Calculated properties

| formula | space group | theory | remark | result | expt. |
|---|---|---|---|---|---|
| CsCuS<sub>6</sub> | P-1, No. 2 | HSE06 | - | calculated E<sub>g</sub> (direct) 2.43 eV | band gap = 2.2 eV |
| K<sub>2</sub>Au<sub>2</sub>SnS<sub>4</sub> | P-1, No. 2 | HSE06 | it relaxed far from the starting structure | mean atomic volume 32 A^3/atom | volume = 26.85 Å³/atom (diffraction) |
| perovskite potassium copper trifluoride | I4/mcm, No. 140 | vdW-DF3-opt2 | without LO-TO splitting | highest optical phonon frequency at Γ 469 cm⁻¹ | - |
| K2NiF4-type distrontium ruthenate | - | LAK | - | K<sub>0</sub> 142 GPa | - |